Calculated properties

Q: What does SCAN give for URu2Si2 (I4/mmm, #139)?
A: The mean atomic volume is 16.3 Å3/atom.
In the lab, it shows a volume of 16.30 Å³/atom (diffraction).

Q: What does DFT-LDA give for monoclinic gallium(III) sulfide (Cc, #9)?
A: The enthalpy of formation is -0.70 eV/atom.
When it is measured, the formation enthalpy is -516.3 kJ/mol, or -1.07 eV/atom (298 K).

Task: estimate the G₀W₀@r²SCAN, plus r²SCAN's shift by spin-orbit coupling result for Ga4SnS7 (Pc, #7) (on the r2SCAN structure).
Answer: theoretical energy band gap 3.74 eV
Experimentally, it has a band gap of 3.1 eV.

Task: estimate the vdW-DF2 result for K3GdF6 (P2_1/c, #14).
Answer: Gd spin moment 6.80 μB